Simulation summary

triclinic FePtInO5 (space group P1, triclinic) / r²SCAN+U / formation energy -1.4 eV/atom
monoclinic RhZn3Sb3 (space group Pm, monoclinic) / r²SCAN+rVV10 / volume 21 Å³/atom
tetragonal CrTi2Te2 (space group I4/mmm, tetragonal) / r2SCAN meta-GGA / shear modulus 23 GPa / Young's modulus 55 GPa
triclinic ordered MoTe0.5S3.5 (space group P1, triclinic) / r²SCAN+rVV10 / shear modulus 16 GPa / Young's modulus 39 GPa
Co8Ni15B6 (space group Fm-3m), double counting: fixed, bands: pbesol, kelvin: 600 / PBEsol+DMFT at 600 K with a fixed double counting, paramagnetic / paramagnet's gap by DMFT 0.0 eV / mass enhancement by DMFT 1.76 / electronic heat capacity coefficient γ by DMFT, per formula unit 215.4 mJ/(mol K²) / paramagnet's largest lasting local moment along one axis by DMFT 0.45 μB / largest instantaneous local moment along one axis by DMFT 1.49 μB
tetragonal ScGe3As5 (space group P4/nmm, tetragonal) / r²SCAN+rVV10 / formation energy -0.3 eV/atom
orthorhombic MgInSi (space group Cmcm, orthorhombic) / r2SCAN meta-GGA / density 4.35 g/cm³ / energy above competing phases 175 meV/atom / cohesive energy 2.86 eV/atom / states at Fermi level 0.41 per eV per atom
orthorhombic W6B (space group Cmcm, orthorhombic) / r2SCAN meta-GGA / volume 14 Å³/atom
monoclinic Mg3Au2Al5 (space group C2/m, monoclinic) / r2SCAN meta-GGA / formation energy -0.2 eV/atom
PdGa2Se4 (space group Pnnm) / r²SCAN+rVV10 / formation energy -0.6 eV/atom
Nd2CuTiO6 (space group P21/c) / r2SCAN meta-GGA (remark: 4f moments left out) / magnetic moment 0.0 μB/atom
Mg2BeSi3N6 (space group P1) / G0W0 from r²SCAN / calculated excess of the least direct gap over the band gap by G0W0, before the exciton 0.24 eV
monoclinic ordered In0.5Ga0.5Sb2 (space group Cm, monoclinic), spin polarization neglected / r²SCAN+rVV10 / volume 31 Å³/atom
tetragonal LuFe4As2 (space group P4_2/mnm, tetragonal) / r2SCAN meta-GGA / shear modulus 35 GPa / Young's modulus 96 GPa
triclinic Cr2GeO5 (space group P-1, triclinic) / r2SCAN meta-GGA / volume 10 Å³/atom
tetragonal Co4PdS5 (space group I-4, tetragonal) / r2SCAN meta-GGA / volume 18 Å³/atom
layered LiCrO2 / r²SCAN+U / shear modulus 87 GPa / Young's modulus 216 GPa
rhombohedral Sb2Po2S (space group R-3m, rhombohedral) / r²SCAN+rVV10 / formation energy -0.1 eV/atom
MnO (space group P42/mnm) / HSE06 hybrid DFT / volume 14 Å³/atom [measured: MnO (Fm-3m): volume 10.96 Å³/atom (diffraction)]
TlMnO3 (space group Pnma) / HSE06 hybrid DFT / calculated band gap 0.0 eV
V2(PO4)F (space group I41/amd) / r²SCAN+U / bulk modulus 139 GPa
Au6AlP3 (space group P-1) / r²SCAN+rVV10 / magnetic moment 0.0 μB/atom
monoclinic BiCuVO4(O2) (space group P2_1/c, monoclinic) / r²SCAN+rVV10 / formation energy -1.5 eV/atom
tetragonal Th3IrH4O4(001) surface (space group P4/mbm, tetragonal) / r²SCAN+rVV10 / work function 4.0 eV